First-principles data

HfMoTe4, sheet, on the lattice of TiMoTe4 / GGA-PBEsol (remark: doubtful) / density of states within about 0.2 eV of the Fermi energy: 0.467 states/eV per atom
MnTe (R-3m) / r²SCAN / V/N: 25 Å³/atom [experiment: MnTe (P63/mmc): volume 24.89 Å³/atom (diffraction)]
TaP (I4$_{1}$md), -0.8% uniaxial strain parallel to [100] / r²SCAN (remark: without LO-TO splitting) / highest Γ-point phonon frequency: 411 cm^-1 [experiment: unstrained TaP (I41md): highest zone-centre phonon 411 cm⁻¹ (single crystal, Raman at room temperature)]
Ga$_{3}$Se$_{2}$S, ultrathin sheet / r2SCAN+D3(BJ) (remark: doubtful) / average electron effective mass: 0.22 mₑ
ZrSSe, sheet, on the lattice of SnSSe / LDA / CBM depth below vacuum: 5.4 eV
CuPt-ordered GaP$_{0.5}$As$_{0.5}$ / B3LYP / theoretical band-gap energy: 2.2 eV [experiment: GaP0.5As0.5 (alloy, F-43m): band gap 2.0 eV (300 K)]
NiCu2Al (R-3m) / EAM (force field) (remark: without LO-TO splitting) / highest Γ-point phonon frequency: 283 cm^-1
PbCsClBr$_{2}$ (P4/mmm) / WC / enthalpy of formation: -1.6 eV/atom
D022 Ni$_{3}$V (I4/mmm), +0.5% uniaxial strain parallel to [001] / MEAM (force field) / V/N: 12 Å³/atom [experiment: unstrained Ni3V (I4/mmm): volume 11.14 Å³/atom (diffraction)]
Al$_{2}$Ga$_{2}$Sb$_{3}$As (Fmm2) / r2SCAN+D3(BJ) (remark: doubtful: it includes the strain energy of another functional's geometry) / enthalpy of formation: -0.3 eV/atom
ordered Hg$_{0.5}$Zn$_{0.5}$Te (P3m1), +1% uniaxial strain parallel to [0001] / LDA (remark: doubtful: so small a gap may close between the k-points) / theoretical band-gap energy: 0.0 eV
BiAg$_{2}$ (P6/mmm) / GGA-PBEsol / density of states within about 0.2 eV of the Fermi energy: 0.394 states/eV per atom / average Fermi velocity: 8.821 10⁵ m/s
EuCuCd4 (P-62m) / PBE+U / cell parameter a: 10.47 Å / unit cell dimension c: 4.424 Å
gupeiite (Fe$_{3}$Si) / GGA-PBEsol / min. optical phonon freq. at Γ (imag. as negative): 262.4 cm^-1
SnZnCu$_{2}$S$_{4}$ (I-42m) / PET-OMat-S (machine-learned potential) / V/N: 20 Å³/atom [experiment: SnZnCu2S4 (I-4): volume 20.02 Å³/atom (293 K, diffraction)]
Cr2Rh2O7 (Fd-3m) / r²SCAN / net spin moment: 0.4 μB per atom
WNbS$_{2}$Te$_{2}$ (P3m1), +1.5% uniaxial strain parallel to [11-20] / PBE+D3(BJ) / V/N: 21 Å³/atom
AgO (P4$_{2}$/mmc), biaxially strained by -0.8% in the (001) plane / GGA-PBEsol / density of states within about 0.2 eV of the Fermi energy: 0.449 states/eV per atom / average Fermi velocity: 3.545 10⁵ m/s / strain energy: 0.752 meV/atom / avg. in-plane stress (+ = tension): -0.838 GPa
Cr$_{2}$LaKO$_{6}$ (P4/mmm) / MACE-MPA-0 (machine-learned potential) (remark: without LO-TO splitting) / highest Γ-point phonon frequency: 429 cm^-1
AgS$_{4}$Br (I4$_{1}$/a) / GGA-PBEsol / V/N: 25 Å³/atom
ZrVTiS$_{6}$, ultrathin sheet / GGA-PBEsol / theoretical band-gap energy: 0.0 eV
AlB2-type MoB$_{2}$, biaxially strained by -2% in the (0001) plane / GGA-PBEsol / min. optical phonon freq. at Γ (imag. as negative): 322.8 cm^-1
Heusler MnCo2Si (Fm-3m) / SevenNet-l3i5 (machine-learned potential) / min. optical phonon freq. at Γ (imag. as negative): 170.2 cm^-1
Na2CO3 (C2/m), +1% biaxial strain in the (010) plane / r²SCAN / cell parameter a: 8.885 Å / lattice parameter b: 5.250 Å / unit cell dimension c: 5.986 Å / mass density: 2.591 g/cm^3 / average nearest-neighbor distance: 1.670 Å / shortest Na nearest-neighbour distance: 2.277 Å [experiment: Na2CO3 (C2/m): a = 8.905, b = 5.237, c = 6.045 Å (on the paper's own axes); unstrained Na2CO3 (monoclinic, C2/m): density 2.533 g/cm³ (293 K)]